According to r2SCAN meta-GGA, PdRuF$_6$ (space group R$\bar{3}$) (biaxially strained by -0.5% in the (0001) plane) (remark: without LO-TO splitting) has a highest optical phonon frequency at Γ of 579 cm^-1. At the DFT (PBEsol) level, Ba$_3$MgO$_4$ (space group P6$_3$/mmc) shows a volume per atom of 18.1 A^3/atom. According to DFT-LDA, Al$_6$Si$_5$ (space group R$\bar{3}$c) (remark: doubtful: it includes the strain energy of another functional's geometry) has a formation energy per atom of 0.12 eV per atom. According to DFT (PBEsol), In$_2$GaAl$_3$P$_6$ (space group P31m) (remark: without LO-TO splitting) has a highest optical phonon frequency at Γ of 413 cm^-1. At the r2SCAN meta-GGA level, CaHOBr (space group P6$_3$mc) shows a total (electronic + ionic) dielectric constant of 7.0. According to DFT (PBEsol), SrGa$_2$Se$_2$Te$_2$ (space group Cccm) (remark: doubtful) has an average ε$_∞$ of 8.307 and a static refractive index n(0) averaged over directions of 2.882. At the r2SCAN meta-GGA level, ordered Cs$_{0.25}$Rb$_{0.75}$I$_2$ (space group Cm) (remark: doubtful) shows an electron band mass of 0.56 m_0. At the r2SCAN meta-GGA level, ordered In$_{0.2}$Ga$_{0.8}$Sb (space group Imm2) shows a calculated direct band gap of 0.226 eV. Measurements on unstrained Si (4H, P63/mmc) find an optical gap of 1.2 eV (single crystal). At the CAM-B3LYP level, hexagonal diamond silicon (space group P6$_3$/mmc) (biaxially strained by +2% in the (11$\bar{2}$0) plane) shows a calculated energy band gap of 3.64 eV. According to r2SCAN meta-GGA, ZrTi2MoGe2 (space group P4mm) has a volume per atom of 16.6 A^3/atom. At the r2SCAN meta-GGA level, Pd$_5$InP (space group P4/mmm) shows an electrical resistivity at 300 K of 12.7 uOhm cm. According to TM, ordered Mo$_{1.5}$W$_{0.5}$IrCu (space group C222) (remark: doubtful: it includes the strain energy of another functional's geometry) has a formation energy per atom of 0.10 eV per atom. At the AM05 level, Sc2AgCu (space group Cmcm) shows a formation energy per atom of -0.24 eV per atom. According to vdW-DF3-opt1, Rb2InBiCl6 (space group R3) (remark: doubtful: it relaxed to a cell whose proportions differ from the given one's by over 8%) has a volume per atom of 32.8 A^3/atom. When BN (hexagonal (h-BN), P63/mmc) is measured, the smallest direct gap is 6.4 eV (film, 300 K, photocurrent spectroscopy). According to GW (G₀W₀@r2SCAN), hexagonal boron nitride (-0.75% strain applied along the [1$\bar{1}$00] axis) has a calculated direct band gap of 6.608 eV. According to PET-OMAD-S (machine-learned potential), Cu$_2$HgPbSe$_2$Te$_2$ (space group Fmm2) (remark: without LO-TO splitting) has a highest optical phonon frequency at Γ of 194 cm^-1. At the DFT (PBEsol) level, Ga4BAs4Sb (space group R3m) shows a wavenumber of the lowest-lying optical phonon at the Brillouin zone centre (negative if imaginary) of 37.82 cm^-1. At the DFT (PBEsol) level, TaCo$_5$ (space group Cmmm) shows a wavenumber of the lowest-lying optical phonon at the Brillouin zone centre (negative if imaginary) of 134.6 cm^-1. At the DFT-LDA level, Sb$_2$S$_2$Se (space group R$\bar{3}$m) (biaxially strained by -1.5% in the (0001) plane) (remark: doubtful: it relaxed to a cell whose proportions differ from the given one's by over 8%) shows an elastic strain energy of 3.561 meV per atom and an average of the two in-plane principal stresses (tension taken as positive) of -1.623 GPa. According to HSE03, TiTeSe$_2$S$_2$ (space group P$\bar{1}$) (biaxially strained by +2.4% in the (100) plane) has a calculated energy band gap of 0.55 eV. Measurements on SrO2 (I4/mmm) find a volume of 13.76 Å³/atom (diffraction). At the r2SCAN0 level, strontium peroxide (space group Cmcm) shows a volume per atom of 17.1 A^3/atom. According to HSE12s, Li$_2$CdGeSe$_2$Te$_2$ (space group Fmm2) has a calculated energy band gap of 1.43 eV. At the PBEsol+DMFT level, TaCrSiC3 (space group P3m1) shows a long-time d-shell moment in the paramagnet (maximum over sites) of 1.693 Bohr magnetons and a largest instantaneous d-shell magnetic moment of 2.401 Bohr magnetons. At the r2SCAN+D3(BJ)+SOC level, titanium monosilicide (space group Cmcm) shows a D(E) averaged from about 0.4 eV below to about 0.4 eV above E$_F$ of 0.423 states/eV per atom. According to GFN1-xTB (tight binding), ordered Ga$_{0.25}$Al$_{0.75}$P$_{0.75}$Sb$_{0.25}$ (space group Amm2) has an arithmetic mean of the Voigt and Reuss shear moduli of 32.83 GPa, a Young's modulus (Voigt–Reuss–Hill average) of 85.08 GPa, an isotropic Poisson ratio (VRH) of 0.296, a Vickers hardness predicted by an empirical model of 4.957 GPa, a polycrystalline P-wave velocity of 5.794 km/s and a v$_t$ (polycrystal) of 3.119 km/s. At the HSE06 hybrid DFT level, Ir2ZnGa (space group P4/mmm) (on the lattice of Ir2ZnAl) shows a D(E) averaged from about 0.2 eV below to about 0.2 eV above E$_F$ of 0.180 states/eV per atom and an average electron speed at the Fermi level of 11.44 10⁵ m/s. According to r2SCAN+rVV10, KBa$_2$SbO$_5$ (space group Immm) (remark: doubtful) has an orientationally averaged effective hole mass (harmonic average) of 3.491 m_0. According to DFT (PBEsol), La$_2$Rh$_3$Pt (space group R$\bar{3}$m) has a volume per atom of 18.4 A^3/atom. At the rVV10 level, TeAsCl (space group P3m1) shows a B$_0$ of 35 GPa. According to HSE06 hybrid DFT, Ir2InCd (space group P4/mmm) has an elastic stiffness c13 of 156.4 GPa, an elastic stiffness c33 of 243.2 GPa, an elastic stiffness c44 of 112.5 GPa, an isotropic Poisson ratio (VRH) of 0.317, a polycrystalline P-wave velocity of 4.368 km/s and a v$_t$ (polycrystal) of 2.259 km/s. According to PET-OMat-S (machine-learned potential), AuBiS$_2$ (space group R$\bar{3}$m) (biaxially strained by -0.75% in the (0001) plane) has a wavenumber of the lowest-lying optical phonon at the Brillouin zone centre (negative if imaginary) of 40.13 cm^-1. At the r2SCAN meta-GGA level, ordered CoPt$_4$Zn$_{0.5}$Cd$_{0.5}$ (space group I4/mmm) (at 5 GPa) shows a D(E) averaged from about 0.4 eV below to about 0.4 eV above E$_F$ of 0.646 states/eV per atom, a spin polarization near the Fermi level of -31.70 % and a max. atomic spin moment m$_s$ of 2.230 Bohr magnetons.